We ran revPBE on titanium orthosilicate (space group No. 82) and found that its E_form is -2.84 eV atom⁻¹.
When Ag (Fm-3m) is measured, the shear modulus is 30 GPa (polycrystal, annealed, commercial purity). When Ag (fcc, Fm-3m) is measured, the Young's modulus is 82.7 GPa. When 4H-Ag (space group P63/mmc) is calculated with r2SCAN meta-GGA, the density of states within about 0.2 eV of the Fermi energy is 0.266 states/eV per atom, the Fermi velocity averaged over the Fermi surface is 14.15 10⁵ m/s, the GH is 29.27 GPa, the isotropic Young's modulus in the Voigt–Reuss–Hill (VRH) scheme is 80.25 GPa, the elastic stiffness c11 is 140.3 GPa and the elastic stiffness c12 is 90.70 GPa.
When CuAg6Co5 (space group No. 156) (under biaxial strain of -2.4% in the (10-10) plane) is calculated with MACE-MPA-0 (machine-learned potential), the strain energy per atom is 10.16 meV/atom and the average in-plane stress (σxx + σyy)/2 (tensile > 0) is -4.752 GPa.
We ran AM05 on LuAlTiO5 (space group Amm2) (at 6 GPa) and found that its average volume per atom is 11.8 A^3/atom.
Experiment gives BaCuF4 (Cmc21) a = 4.476, b = 13.972, c = 5.551 Å (on the paper's own axes). We ran DFT (PBEsol) on BaCuF4 (space group Cmc21) and found that its unit cell dimension a is 4.302 Å, its b is 14.00 Å, its lattice parameter c is 5.593 Å, its calculated density is 5.459 g/cc, its ⟨dNN⟩ is 2.085 Å and its shortest Cu nearest-neighbour distance is 1.928 Å.
We ran DFT (PBEsol) on AgMo (space group No. 65) (under biaxial strain of -1.6% in the (001) plane) and found that its unit cell dimension a is 3.661 Å, its b is 3.684 Å, its lattice parameter c is 4.575 Å, its calculated density is 10.97 g/cc, its ⟨dNN⟩ is 2.597 Å and its shortest Ag nearest-neighbour distance is 2.597 Å.
When Ta5ZrC6 (space group No. 10) is calculated with WC, the density of states within about 0.4 eV of the Fermi energy is 0.307 states/eV per atom.
We ran MACE-MPA-0+D3(BJ) (machine-learned potential) on α-ZrNI (space group Pmmn) and found that its bulk elastic modulus is 62 GPa.
When Ni9PtFe2 (space group No. 123) is calculated with PET-OMat-S (machine-learned potential) (remark: without LO-TO splitting), the highest phonon wavenumber at q = 0 (without LO–TO splitting) is 277 cm-1.
When ZrTa2HfSi4 (space group No. 25) is calculated with DFT (PBE), the calculated density is 9.032 g/cc, the ⟨dNN⟩ is 2.735 Å, the unit cell dimension a is 3.053 Å, the b is 8.548 Å, the lattice parameter c is 5.240 Å and the average distance from the Zr site to its 12 nearest neighbors is 2.933 Å.
We ran r2SCAN meta-GGA on AlGa3In2Sb6 (space group No. 156) and found that its E_form is -0.20 eV atom⁻¹.
When ordered CoGe0.25Si0.75 (space group No. 146) (+2.25% shear, axes [0001] and [11-20]) is calculated with GFN1-xTB (tight binding), the strain energy per atom is 1.536 meV/atom and the shear stress component is 1.883 GPa.
When HfAl4C4 (space group No. 164) is calculated with DFT (PBE), the E_form is -0.34 eV atom⁻¹.
When LuLaMgO4 (space group No. 107) (at 9 gigapascals) is calculated with MACE-MPA-0 (machine-learned potential), the average volume per atom is 12.0 A^3/atom.
We ran PET-OMat-S (machine-learned potential) on Ni3PdGeSi3 (space group No. 6) and found that its lowest zone-centre optic mode frequency (negative when imaginary) is 119.8 cm-1.
We ran DFT (PBEsol) on Ga3AsP2O12 (space group C2) (+1.6% biaxial strain in the (001) plane) and found that its strain energy per atom is 0.847 meV/atom and its average in-plane stress (σxx + σyy)/2 (tensile > 0) is 0.957 GPa.